According to DFT-PBEsol, TiSiO4 (space group F-43m) (+3% biaxial strain in the (001) plane) (remark: without LO-TO splitting) has a top zone-centre optical mode of 1047 1/cm.

At the DFT-PBEsol level, tetragonal Fr2WOCl5 (space group I4mm) ((001)-plane biaxial strain: +1%) (remark: without LO-TO splitting) shows a top zone-centre optical mode of 950 1/cm.

According to PET-OMAD-S (machine-learned potential), trigonal In2Al4P3As3 (space group P3m1) (remark: without LO-TO splitting) has a top zone-centre optical mode of 443 1/cm.

According to DFT-HSE06, tetragonal Sc3ZnAl2 (space group P4/mmm) ((110)-plane biaxial strain: +1.5%) (remark: without LO-TO splitting) has a top zone-centre optical mode of 277 1/cm.

At the PET-OMat-S+D3(BJ) (machine-learned potential) level, CuPt-ordered InAlP2 (space group R3m) (-3% biaxial strain in the (0001) plane) (remark: without LO-TO splitting) shows a top zone-centre optical mode of 437 1/cm.

According to PET-OMAD-S (machine-learned potential), cubic PdZn7 (space group Fm-3m) (remark: without LO-TO splitting) has a top zone-centre optical mode of 224 1/cm.

According to DFT-r2SCAN, orthorhombic SrCaPb2O6 (space group Pmc21) (remark: without LO-TO splitting) has a top zone-centre optical mode of 600 1/cm.

According to DFT-r2SCAN, gamma′-trinickel aluminide (-1% strain applied along the [001] axis) (remark: without LO-TO splitting) has a top zone-centre optical mode of 349 1/cm.

According to DFT-HSE06, IrB (space group P63/mmc) (remark: without LO-TO splitting) has a top zone-centre optical mode of 656 1/cm.

At the DFT-PBEsol level, ScGaAl2N4 (space group P3m1) (at 1.5 GPa) (remark: without LO-TO splitting) shows a top zone-centre optical mode of 766 1/cm.

According to PBE0, wurtzite gallium(III) nitride (remark: without LO-TO splitting) has a top zone-centre optical mode of 710 1/cm. Experiment gives it a highest zone-centre phonon of 692 cm⁻¹ (300 K, inelastic x-ray scattering).

According to PET-OMat-S (machine-learned potential), Mn3ZnS2Te2 (space group R3m) (remark: not the ground state; without LO-TO splitting) has a top zone-centre optical mode of 292 1/cm.